Calculated properties

stishovite (silicon(IV) oxide) by BKS (force field) => volume 7.6 Å³/atom [expt.: volume 7.76 Å³/atom (diffraction)]
orthorhombic PbSn (space group Pmma, orthorhombic) by DFT-PBEsol => volume 38.0 Å³/atom
tetragonal ordered KCl$_{0.5}$I$_{0.5}$ (space group P4/mmm, tetragonal) by PET-OMAD-S (machine-learned potential) => volume 37.4 Å³/atom
orthorhombic CaMg$_{3}$H$_{8}$ (space group Immm, orthorhombic) by DFT-PBEsol => volume 11.2 Å³/atom
orthorhombic TaW$_{2}$ (space group Fmmm, orthorhombic) by PET-MAD-S 1.6 (machine-learned potential) => volume 16.5 Å³/atom
tetragonal BaPbHf$_{2}$O$_{6}$ (space group P4/mmm, tetragonal) by DFT-PBEsol => volume 14.1 Å³/atom
orthorhombic HfV$_{3}$ (space group Cmmm, orthorhombic) by PET-OMAD-S (machine-learned potential) => volume 14.9 Å³/atom
trigonal Ga$_{3}$AlIn$_{2}$N$_{6}$ (space group P31m, trigonal) by SevenNet-0+D3(BJ) (machine-learned potential) => volume 12.6 Å³/atom
CrB-type strontium monosilicide by PET-OMat-S (machine-learned potential) => volume 27.9 Å³/atom [expt.: volume 27.64 Å³/atom (diffraction)]
tetragonal Na$_{4}$IrO$_{4}$ (space group I4/m, tetragonal) by DFT-PBEsol => volume 13.1 Å³/atom
rhombohedral In$_{2}$Al$_{3}$As$_{4}$Sb (space group R3m, rhombohedral) by PET-OMat-S (machine-learned potential) => volume 27.2 Å³/atom
rhombohedral Li$_{2}$TaNbO$_{6}$ (space group R-3, rhombohedral) by DFT-PBEsol => volume 10.6 Å³/atom
monoclinic Si$_{3}$GeCSn (space group Cm, monoclinic) by DFT-PBE => volume 19.3 Å³/atom
monoclinic AlB$_{3}$N$_{2}$P$_{2}$ (space group Cm, monoclinic) by PBE+D3(BJ) => volume 12.1 Å³/atom
tetragonal HfZr$_{5}$Si$_{2}$O$_{16}$ (space group I-4m2, tetragonal) by DFT-PBEsol => volume 10.4 Å³/atom
GaN (gallium mononitride) by DFT-PBEsol => volume 11.4 Å³/atom [expt.: volume 11.52 Å³/atom (diffraction)]
FeSi-type cobalt monosilicide by CHGNet 0.3.0 (machine-learned potential) => volume 10.9 Å³/atom
tetragonal ordered Si$_{0.25}$Ge$_{0.75}$ (space group P-4m2, tetragonal) by DFT (r2SCAN) => volume 22.0 Å³/atom
trigonal MgCd$_{2}$Cl$_{6}$ (space group P-31m, trigonal) by PBE+D3(BJ) => volume 24.0 Å³/atom
tetragonal Mg$_{2}$SnP$_{2}$ (space group P-4m2, tetragonal) by MACE-MPA-0 (machine-learned potential) => volume 21.3 Å³/atom
cubic Ge$_{3}$As$_{4}$ (space group P-43m, cubic) by PET-OMAD-S (machine-learned potential) => volume 22.7 Å³/atom
orthorhombic HfTa$_{2}$Si$_{6}$ (space group C222, orthorhombic) by PET-OMAD-S (machine-learned potential) => volume 14.8 Å³/atom
Sn3PbF8 (space group Pm-3m) by DFT-PBEsol => volume 16.4 Å³/atom
InP (indium monophosphide) by PET-MAD-S 1.6 (machine-learned potential) => volume 25.7 Å³/atom [expt.: volume 25.27 Å³/atom (diffraction)]